Computed values

Calculations on C16H8O3 (space group P-1) with hybrid DFT (HSE06) yield a computed electronic band gap of 2.75 eV.
With hybrid DFT (HSE06), we obtain for GaRh2O6 (space group P42/mnm) a computed electronic band gap of 0.00 eV.
Calculations on YPt2Si2 (space group Fmmm) with DFT (r2SCAN) yield a reflectivity at 450 nm of 47 %, a reflectivity at 550 nm of 51 %, a reflectivity at 633 nm of 53 % and a reflectivity at 650 nm of 54 %.
With r²SCAN+rVV10, we obtain for C10H4F2O2S (space group Pnma) an effective mass of electrons along the crystallographic c axis of 1.6 m_0, an electron effective mass me* along the a direction of 10 m_0 and a me* along b of 13 m_0.
Calculations on YMg4Co (space group Pmma) with DFT (r2SCAN) yield an average volume per atom of 21.7 Å^3/atom.
With DFT (r2SCAN), we obtain for Ti5NbC6 (space group C2/m) a Ti 3d orbital occupancy per atom of 2.7, a Nb 4d orbital occupancy per atom of 3.8, a C 2p orbital occupancy per atom of 3.3 and a band center ε_2p − EF of occupied C states of -3.50 eV.
Calculations on SnSbF6 (space group Fm-3m) with DFT (r2SCAN) yield a ⟨ε2^inter⟩ (800–2500 nm) of 0.00.
Calculations on SrEu2V2O8 (space group R-3m) with DFT (r2SCAN) yield a Eu magnetic moment of 6.59 μB and a V magnetic moment of 0.13 μB.
With DFT (r2SCAN), we obtain for Ba2Au4Zn3Al (space group P-4m2) an imaginary part of the dielectric constant due to interband transitions at 0.5 eV of 94, an imaginary part of the dielectric constant due to interband transitions at 0.75 eV of 51, an imaginary part of the dielectric constant due to interband transitions at 1 eV of 39, an imaginary part of the dielectric constant due to interband transitions at 1.25 eV of 26, an imaginary part of the dielectric constant due to interband transitions at 1.5 eV of 23 and an imaginary part of the dielectric constant due to interband transitions at 2 eV of 16.
Calculations on Nb6MnAs2 (space group P-62m) with DFT (r2SCAN) yield a largest magnetic moment from the spin density integrated over an atomic sphere of 1.22 μB.
With DFT (r2SCAN), we obtain for TiV6Cr2 (space group C2/m) a DOS at the Fermi level of 1.23 per eV per atom.
Calculations on Fe7C3 (space group Pnma) with DFT (r2SCAN) yield a modulus of elasticity in shear of 90.8 GPa, an elastic modulus (E) of 243 GPa, a Poisson ratio (ν) of 0.34, a mass per unit volume of 7.78 g/cm³, a B of 246 GPa and a universal elastic anisotropy index of 0.14. As measured, Fe7C3 (hexagonal, ferromagnetic, P63mc) has a bulk modulus of 186 GPa (300 K, powder XRD in diamond-anvil cell). As measured, Fe7C3 (phase not stated) has a density of 7.62 g/cm³ (300 K, ferromagnetic, powder X-ray diffraction).
Calculations on Rb4OIBr (space group Cmcm) with r²SCAN+rVV10 shifted to the HSE06 gap yield a RI (long-wavelength limit) of 1.66, a high-frequency dielectric constant of 2.76, a real part of the complex refractive index at 589 nm of 1.71, a long-wavelength birefringence of 0.030, a Δn at 589 nm of 0.053 and a lowest photon energy with direct absorption coefficient α_dir ≥ 1 μm⁻¹ of 2.48 eV.
With DFT (r2SCAN), we obtain for Co2IrGa3 (space group P4/mmm) a largest magnetic moment from the spin density integrated over an atomic sphere of 0.79 μB.
Calculations on HfZnGe (space group I4/mmm) with DFT (r2SCAN) yield a principal component of the electric field gradient at the hafnium site of -1.05 ×10²¹ V/m², an asymmetry parameter η of the Hf EFG tensor of 0.00, a Hf quadrupolar coupling magnitude of 85.7 MHz, a maximum hafnium nuclear quadrupole resonance (NQR) frequency of 18.4 MHz, a principal component of the electric field gradient at the zinc site of 2.72 ×10²¹ V/m² and an asymmetry parameter η of the Zn EFG tensor of 0.29.
With DFT (r2SCAN), we obtain for Sc2CoIr (space group P4/mmm) a reflectivity at 450 nm of 45 %, a reflectivity at 550 nm of 42 %, a reflectivity at 633 nm of 47 % and a reflectivity at 650 nm of 47 %.